First-principles data

potassium aluminium tetrafluoride (space group I-4m2, tetragonal)
functional: DFT-LDA
mean atomic volume: 14.0 Å^3/atom
experimental value: KAlF4 (P4/mbm): volume 13.04 Å³/atom (diffraction)

MgSiO3 (space group C2/m)
functional: PET-MAD-S 1.6 (machine-learned potential)
mean atomic volume: 10.0 Å^3/atom
experimental value: MgSiO3 (Pbca): volume 10.39 Å³/atom (diffraction)

C1 Fe2 Zr1 (space group Fm-3m, cubic)
functional: MACE-MPA-0 (machine-learned potential)
mean atomic volume: 11.3 Å^3/atom

Ag2 Nb1 O6 Ta1 (space group P4/mmm, tetragonal)
functional: SevenNet-0 (machine-learned potential)
mean atomic volume: 12.9 Å^3/atom